Computed values

DD-r2SCANH predicts that H5NBr2 (space group Imm2) (P = 4 GPa) has a calculated smallest valence-to-conduction band gap at the same k-point of 7.680 eV.

optPBE-vdW predicts that Al2PSb (space group P-4m2) (ε_biax = +2% in the (110) plane) has a volume per atom of 25.9 A^3/atom.

DFT-PBEsol gives tetragonal MoBaO4 (ε_biax = -0.75% in the (001) plane) a volume per atom of 16.2 A^3/atom. Measurements on unstrained MoBaO4 (I41/a) find a volume of 16.67 Å³/atom (298 K, diffraction).

DFT (LDA) predicts that BiAgCaSr (space group F-43m) has a volume per atom of 27.6 A^3/atom.

hybrid DFT (HSE06) predicts that Co5Mo (space group P-62m) has a calculated E_gap of 0.00 eV.

DFT (r2SCAN) predicts that Li3TaO4 (space group C2/m) (+1% biaxial strain in the (001) plane) has a volume per atom of 9.5 A^3/atom. When unstrained Li3TaO4 (C2/c) is measured, the volume is 9.39 Å³/atom (diffraction).

HSEsol predicts that SnCd2S2Se (space group P3m1) has a volume per atom of 21.8 A^3/atom.

DFT (r2SCAN) predicts that Sn2Pb3HgTe6 (space group C2/m) has a density of 7.687 g/cm^3, an average nearest-neighbour interatomic distance of 3.156 Å, a unit-cell parameter a of 19.91 Å, a lattice parameter b of 4.523 Å, a unit cell dimension c of 8.995 Å and an angle β between the conventional lattice vectors a and c of 103.1 °.